DFT results

1. Au2Cu(10-10) in P-62m, 19.5 Å thin film: DFT-PBEsol N(E) within ~0.2 eV of E_F 0.312 states/eV per atom
2. Y3Cu3Sb4 in I-43d, S on the Sb site (S_{Sb}), 1-in-16 replacement: DFT-PBEsol (remark: doubtful) substitution energy -0.07 eV
3. Lu2MoO6 in I-42m: HISS theoretical bandgap 5.68 eV
4. Sc6Au5Ag, (010)-cut slab, ~7 Å thick ({110} of the parent cubic lattice), outermost Au replaced by Li: DFT-PBEsol N(E) within ~0.2 eV of E_F 1.579 states/eV per atom
5. Hf2TaNbC4 in I4/mmm, Si on the C site (Si_{C}) (next to 4 Hf, 1 Nb and 1 Ta), 1-in-16 replacement: DFT-PBEsol substitution energy 3.67 eV
6. Ti2Ga3(100) in P4/m, 9.3 Å thin film: DFT-r2SCAN surface energy 1.66 J/m^2
7. Fe2Pt, (001) film, about 11 Å thick: DFT-r2SCAN vacuum work function 4.65 eV
8. Y3PdIn2Al3(10-10) in P-62m, 12.3 Å thin film: r2SCAN+SOC N(E) within ~0.2 eV of E_F 0.572 states/eV per atom
9. MoTlOI4 in C2, sheet, 1 layer: HISS (remark: not the ground state) largest atomic spin magnetic moment 0.540 Bohr magnetons
10. TiW4(100) in I4/m, 10.6 Å thin film: DFT-r2SCAN surface energy 3.59 J/m^2
11. IrAsTe(010) in Pca21, 18.5 Å thin film: DFT-PBEsol conduction band minimum below the vacuum level 4.48 eV
12. SnSi2Ge3 in Pmm2, neutral Si vacancy (V_{Si}) (next to 2 Si and 2 Sn), 24-atom cell, μ_i = μ_i(pure element): SOGGA11 (remark: doubtful: it includes the strain energy of another functional's geometry) defect formation energy 1.62 eV
13. Sr4IrO6 in R-3c, Te substituting for Ir, 1 in 4: r2SCAN+rVV10 total spin magnetic moment of the cell 1 Bohr magnetons, largest atomic spin magnetic moment 0.306 Bohr magnetons
14. La2ZrTiO7 in Imma, neutral La antisite on the Zr site (La_{Zr}), 44-atom supercell: DFT-PBEsol total spin magnetic moment of the cell 1 Bohr magnetons, largest atomic spin magnetic moment 0.150 Bohr magnetons
15. CuSiO3 in P21/m, Co substituting for Cu, 1 in 6: DFT-HSE06 (remark: not the ground state) theoretical maximum bandgap in the neighbourhood of the Fermi energy 3.457 eV, theoretical HOMO-LUMO gap 3.457 eV, total spin magnetic moment of the cell 8 Bohr magnetons, largest atomic spin magnetic moment 2.717 Bohr magnetons [experimental value: undoped CuSiO3 (dehydrated dioptase, R-3): band gap = 3.52 eV (powder, 300 K, UV-VIS reflectance)]
16. θ-Al2O3 in C2/m, Au substituting for Al (6-fold site), 1 in 12: DFT-r2SCAN theoretical maximum bandgap in the neighbourhood of the Fermi energy 2.482 eV, theoretical HOMO-LUMO gap 1.794 eV [experimental value: undoped Al2O3 (θ, C2/m): band gap = 7.4 eV]
17. In2Ga5As5Sb2 in Cm, neutral In vacancy (V_{In}) (next to 3 As and 1 Sb), 42-atom supercell: DFT-PBEsol theoretical HOMO-LUMO gap 0.000 eV
18. Ir2BiO6 in P-31m, neutral Bi-on-Ir antisite, 27-atom cell: DFT-PBEsol (remark: not the ground state) N(E) within ~0.4 eV of E_F 0.577 states/eV per atom, total spin magnetic moment of the cell 0.000 Bohr magnetons, largest atomic spin magnetic moment 0.000 Bohr magnetons
19. BaAgBi in P-6m2: r2SCAN+SOC N(E) within ~0.2 eV of E_F 0.182 states/eV per atom, ⟨v_F⟩ 2.744 10⁵ m/s
20. ordered MgSe0.5Te0.5 in I-42d: optB86b-vdW (remark: doubtful: it includes the strain energy of another functional's geometry) E_form -1.07 eV per atom
21. KAgRuF6 in P312, neutral interstitial F (F_{i}), 27-atom supercell: DFT-r2SCAN total spin magnetic moment of the cell 7 Bohr magnetons, largest atomic spin magnetic moment 1.508 Bohr magnetons
22. NbMoO5 in P4/nmm, N on the O site (N_{O}) (next to 1 Nb), 1-in-20 replacement: DFT-PBEsol N(E) within ~0.4 eV of E_F 0.264 states/eV per atom
23. Rh5Zn in P4/mmm, (101) surface, 7.8 Å film: DFT (LDA) vacuum work function 4.93 eV
24. Cr2HfVN4 in R3m: PET-OMat-S (machine-learned potential) B_0 202 GPa
25. PdNi4Cu3 in P2/c, Pt on the Pd site (Pt_{Pd}), 1-in-4 replacement: r2SCAN+rVV10 (remark: doubtful: the average over energy may be far from the value at the Fermi level itself, and can even change the other way) spin polarization P close to the Fermi level -61.93 %
26. MgIn2VO6 in R3: DFT (LDA) N(E) within ~0.4 eV of E_F 0.354 states/eV per atom, spin polarization P close to the Fermi level 95.50 %, largest atomic spin magnetic moment 0.914 Bohr magnetons
27. Sn2HgO2Cl2 in C2/m: DFT-r2SCAN calculated density 5.749 g/cm3, mean nearest-neighbor separation 2.371 angstrom, a 12.05 angstrom, unit cell dimension b 3.788 angstrom, c lattice constant 8.387 angstrom, β (conventional cell) 125.3 °
28. Ba2PdGa2, (001)-cut slab, around 11 Å in thickness, indices relative to the ordered structure's axes, outermost Ga exchanged for In: MVS N(E) within ~0.2 eV of E_F 0.857 states/eV per atom
29. famatinite Cu3SbS4: DFT (LDA) N(E) within ~0.4 eV of E_F 0.290 states/eV per atom
30. Ag5Sn in Cmmm, (100) surface, 6.3 Å film: WC surface energy 1.10 J/m^2
31. HgGa2Se2(010) in C2/m, 3.7 Å thin film: DFT-r2SCAN IP 5.23 eV
32. BaH5O3Br in P4/nmm, F substituting for O (1-fold site), 1 in 12: r2SCAN+D3(BJ) substitution energy 1.79 eV